* hexagonal Ca-Y-Pd-Zn compound CaYPd$_{4}$Zn$_{2}$ (P$\bar{6}$m2): MACE-MPA-0 (machine-learned potential) compression modulus 66 GPa
* MoPt2-type VPt$_{2}$ (Immm): PET-OMat-S (machine-learned potential) E$_{f}$ -0.56 eV atom⁻¹; vs experimental value: formation enthalpy -111.6 kJ/mol (direct synthesis calorimetry at 1473 K)
* monoclinic ordered Cd$_{0.2}$Hg$_{0.8}$S$_{0.2}$Se$_{0.2}$Te$_{0.6}$ (Cm): DFT-PBEsol average volume per atom 31.2 Å^3/atom
* triclinic ordered InSe$_{2.5}$S$_{0.5}$ (P1), +2% axial strain in the [001] direction: rSCAN calculated smallest valence-to-conduction band gap at the same k-point 0.891 eV
* trigonal titanium molybdenum nitride (Ti$_{5}$MoN$_{6}$) (P$\bar{3}$m1): DFT-PBEsol c$_{33}$ 509.1 GPa, c$_{44}$ 221.4 GPa, ν (Hill average) 0.250, speed of sound (longitudinal, polycrystalline) 9.507 km/s, shear sound speed (polycrystalline) 5.488 km/s, θ$_{D}$^el 860.3 K
* monoclinic strontium niobium oxide (Sr$_{2}$Nb$_{2}$O$_{7}$) (C2/m): DFT-PBEsol compression modulus 84 GPa
* cubic platinum cobalt silicide (PtCoSi) (F$\bar{4}$3m): TM average volume per atom 13.5 Å^3/atom
* CaCdGe (P4/nmm): DFT-HSE06 (remark: without LO-TO splitting) highest-frequency Γ mode without LO–TO splitting 186 cm⁻¹
* CdPbF6 (R-3): DFT-r2SCAN ρ 7.414 g/cm³, mean distance to the closest neighbouring atom 2.136 Å, a-axis lattice constant 6.837 Å, c-axis length 7.197 Å, Cd-site bond length averaged over the 12 nearest neighbours 2.613 Å
* trigonal Ba-Sc-Au-Ga compound BaScAu$_{2}$Ga$_{2}$ (P$\bar{3}$m1): DFT-r2SCAN density of states within about 0.2 eV of the Fermi energy 0.486 states/eV per atom
* monoclinic In$_{5}$GaAs$_{2}$Sb$_{4}$ (C2), ε$_{biax}$ = +1.5% in the (001) plane: SOGGA ΔE vs. the undeformed cell 3.350 meV per atom, direction-averaged in-plane stress σ$_{ip}$ (positive for tension) 1.168 GPa
* tetragonal vanadium zinc selenide (VZnSe$_{2}$) (P$\bar{4}$m2), using the VMnSe$_{2}$ cell parameters: MS-B86bl net magnetization 0.00 μB/atom
* h-BN, +1.5% axial strain in the [1$\bar{1}$00] direction: r²SCAN+rVV10 (remark: doubtful) direction-averaged lattice contribution to the thermal conductivity at 300 K 291.6 W/m-K, 300 K lattice thermal conductivity (LTC) transverse to the c axis 433.8 W/m-K, lattice thermal conductivity κ$_{L}$ along c at 300 K 7.310 W/m-K, κ$_{l}$,avg (300 K, no isotope scattering) 349.6 W/m-K; vs experimental value: unstrained BN (hexagonal, P63/mmc): thermal conductivity 25.12 W/(m K) (293 K), thermal conductivity 390 W/(m K) (in the basal plane, 298 K, bulk), thermal conductivity 1.7 W/(m K) (polycrystal, along c, 298 K, pyrolytic BN, textured)
* monoclinic rubidium thallium indium selenide (RbTl$_{3}$In$_{4}$Se$_{4}$) (Cm): DFT-HSE06 average volume per atom 32.3 Å^3/atom
* trigonal Ba$_{3}$HfZrTiO$_{9}$ (P3m1): DFT-PBEsol θ$_{D}$^el 531.8 K
* monoclinic zirconium titanium oxide (ZrTi$_{2}$O$_{6}$) (Cm), 5 GPa: DD-RSH-CAM calculated smallest valence-to-conduction band gap at the same k-point 5.979 eV